SevenNet-0 (machine-learned potential) gives Co4NbZr2Ge4 (Imm2) a mean atomic volume of 14.9 Å³/atom. r2SCAN+rVV10 gives MnGeTe3 (R-3) a mean atomic volume of 28.4 Å³/atom. In experiments on ScLiSi2O6 (C2/c), the volume is 11.02 Å³/atom (diffraction). DFT (r2SCAN) predicts that ScLiSi2O6 pyroxene (C2/c) has a mean atomic volume of 11.0 Å³/atom. Experiment gives VAgK2S4 (Fddd) a volume of 26.18 Å³/atom (diffraction). PET-MAD-S 1.6+D3(BJ) (machine-learned potential) gives VAgK2S4 (Fddd) a mean atomic volume of 25.0 Å³/atom. MACE-MPA-0 (machine-learned potential) predicts that CuAgBaSeS (C2/m) has a mean atomic volume of 24.5 Å³/atom. PET-OMat-S+D3(BJ) (machine-learned potential) predicts that As4TeS5 (Cm) has a mean atomic volume of 21.9 Å³/atom. DFT (r2SCAN) gives NpYSb2 (P4/mmm) a mean atomic volume of 31.0 Å³/atom. r2SCAN+D3(BJ) predicts that TaHfTe2Se2 (P2/m) has a mean atomic volume of 26.1 Å³/atom. DFT-PBEsol predicts that Sc4Ga2AlBN8 (P1) has a mean atomic volume of 10.7 Å³/atom. SevenNet-l3i5 (machine-learned potential) gives CoYGe2 (Cmcm) a mean atomic volume of 17.9 Å³/atom. rVV10 gives germanous oxide (GeO) (Pmn2_1) a mean atomic volume of 16.6 Å³/atom. DFT (r2SCAN) predicts that AlPtCoNb (F222) has a mean atomic volume of 14.6 Å³/atom.